Simulation summary

compound & space group & system & method & net magnetization [μB/atom] & observed \\
\hline
rutile MnF$_2$ & - & - & WC & 0.00 & - \\
MnFe$_7$B$_4$ & Cmm2, orthorhombic & - & DFT-r2SCAN & 1.46 & - \\
La$_2$Mn$_3$Ag$_9$ & C222, orthorhombic & - & DFT-PBE & 0.32 & - \\
Ti$_2$Nb$_2$Co$_5$Ni & P4/mmm, tetragonal & - & DFT (LDA) & 0.25 & - \\
NiFe & Pm-3m & - & revPBE & 1.76 & Fe0.5Ni0.5 (alloy, Fm-3m): saturation moment per atom 1.69 μB (experimental value quoted from Swartzendruber et al.) \\
FeMnCdPb & P4mm, tetragonal & 1.5 GPa & WC & 1.47 & - \\
KNiTiF7 & Cmcm & - & DFT-r2SCAN & 0.20 & - \\
hexagonal Cl3 Fe1 Rb1 & P6$_3$/mmc & +2% biaxial strain in the (0001) plane, other dimensions held & DFT-PBEsol & 0.80 & - \\
Cu$_5$FeF$_8$ & R$\bar{3}$m, rhombohedral & - & DFT-r2SCAN & 0.00 & - \\
YFeGa$_3$Ge & I4mm, tetragonal & - & DFT-PBE & 0.00 & - \\
Mn$_2$Ge$_2$Se$_3$Te & Pm, monoclinic & - & DFT (LDA) & 1.21 & - \\
MnFePtPd & Pmmm, orthorhombic & 5 GPa & DFT-PBE & 0.00 & - \\